Computed values

When a sheet of MnPTe3 is calculated with HSEsol, the net magnetization is 0.96 Bohr magnetons per atom.
When the (001) surface of Co2Cu3 (Immm) (6.1 Å film) is calculated with GGA-PBE, the net magnetization is 0.66 Bohr magnetons per atom.
When the (110) surface of tetragonal MnCoAl2 (No. 123) (slab thickness = 4.0 Å) is calculated with GGA-PBEsol, the net magnetization is 0.65 Bohr magnetons per atom.
When the (100) surface of Cr2AsSb (Pmn21) (7.3 Å film) is calculated with GGA-PBEsol, the net magnetization is 1.37 Bohr magnetons per atom.
When tetragonal VFe3N (No. 123) is calculated with revPBE (remark: doubtful), the net magnetization is 0.78 Bohr magnetons per atom.
When MnZnBr4 (P2/m) is calculated with LDA (VWN), the net magnetization is 0.83 Bohr magnetons per atom.
When the (100) surface of orthorhombic MnFeB2 (No. 31) (slab thickness = 8.9 Å) is calculated with GGA-PBEsol, the net magnetization is 0.78 Bohr magnetons per atom.
When cubic Fe6ZnHgC2 (No. 225) is calculated with GGA-PBE, the net magnetization is 0.84 Bohr magnetons per atom.
We ran GGA-PBE on a (11-20) film of Ni (about 8 Å thick, with palladium in place of the outermost nickel) and found that its net magnetization is 0.59 Bohr magnetons per atom.
When tetragonal TiVO4 (No. 113) is calculated with GGA-PBEsol, the net magnetization is 0.17 Bohr magnetons per atom.
We ran GGA-PBEsol on FeC2N2S2 (C2/m) and found that its net magnetization is 0.56 Bohr magnetons per atom.
We ran RPBE on the (110) surface of Heusler MnNi2Sb (No. 225) (slab thickness = 6.3 Å) and found that its net magnetization is 1.15 Bohr magnetons per atom.
When cubic Ni4TiSiO8 (No. 216) is calculated with r²SCAN+rVV10, the net magnetization is 0.57 Bohr magnetons per atom.
When tetragonal LaMn2Ge2 (No. 139) is calculated with LDA, the net magnetization is 0.72 Bohr magnetons per atom. Experiment gives it a saturation moment per atom of 0.6 μB (ThCr2Si2 type, powder, 4.2 K, at 20 kOe, Faraday method).
We ran GGA-PBE on the (11-20) surface of hexagonal WCo (No. 187) (slab thickness = 8.1 Å) and found that its net magnetization is 0.37 Bohr magnetons per atom.
When a (10-10) film of Ta2C (about 8 Å thick, with titanium in place of the outermost tantalum) is calculated with GGA-PBEsol, the net magnetization is 0.19 Bohr magnetons per atom.
We ran GGA-PBEsol on tetragonal MnFeSe2 (No. 115) and found that its net magnetization is 0.81 Bohr magnetons per atom.
We ran r²SCAN on tetragonal Mn2CoPd (No. 123) and found that its net magnetization is 2.31 Bohr magnetons per atom.
We ran GGA-PBE on the (001) surface of B31 MnP (slab thickness = 8.8 Å) and found that its net magnetization is 0.90 Bohr magnetons per atom.
When orthorhombic Fe2CoPd (No. 63) is calculated with GGA-PBEsol, the net magnetization is 1.84 Bohr magnetons per atom.
We ran r²SCAN on the (100) surface of tetragonal MnFeNi2 (No. 119) (slab thickness = 3.6 Å) and found that its net magnetization is 2.27 Bohr magnetons per atom.
When tetragonal MnFe2Ni (No. 123) is calculated with LDA (remark: doubtful), the net magnetization is 0.65 Bohr magnetons per atom.
When a (001) film of Hf2Au (about 12 Å thick, with manganese in place of the outermost hafnium) is calculated with GGA-PBEsol, the net magnetization is 1.49 Bohr magnetons per atom.
When PtRh2Co3 (P1) is calculated with r²SCAN+rVV10, the net magnetization is 1.40 Bohr magnetons per atom.
We ran PW91 on the (0001) surface of trigonal CoIr2 (No. 164) (slab thickness = 12.7 Å) (remark: doubtful) and found that its net magnetization is 0.65 Bohr magnetons per atom.
When cubic FeNi (No. 221) is calculated with WC, the net magnetization is 1.76 Bohr magnetons per atom. Measurements on Fe0.5Ni0.5 (alloy, Fm-3m) find a saturation moment per atom of 1.65 μB (magnetisation).
When the (100) surface of monoclinic Co6Pd (No. 12) (slab thickness = 3.9 Å) is calculated with GGA-PBEsol, the net magnetization is 1.61 Bohr magnetons per atom.
We ran r²SCAN on cubic CeTe (No. 225) and found that its net magnetization is 0.56 Bohr magnetons per atom.
When the (100) surface of tetragonal Mn2Sb (No. 129) (slab thickness = 7.7 Å) is calculated with GGA-PBEsol (remark: not the ground state; doubtful: the cells may differ in a second way, such as a distortion that only some of them made, so their differences needn't come from the stated change), the net magnetization is 1.90 Bohr magnetons per atom.
When a (110) film of MnNi2 (about 8 Å thick, with iron in place of the outermost nickel) is calculated with GGA-PBEsol, the net magnetization is 2.36 Bohr magnetons per atom.
We ran GGA-PBEsol on the (100) surface of Ni2MnGa (I4/mmm) (5.6 Å film) and found that its net magnetization is 1.07 Bohr magnetons per atom.
We ran GGA-PBE on tetragonal LaCoSi (No. 129) and found that its net magnetization is 0.10 Bohr magnetons per atom.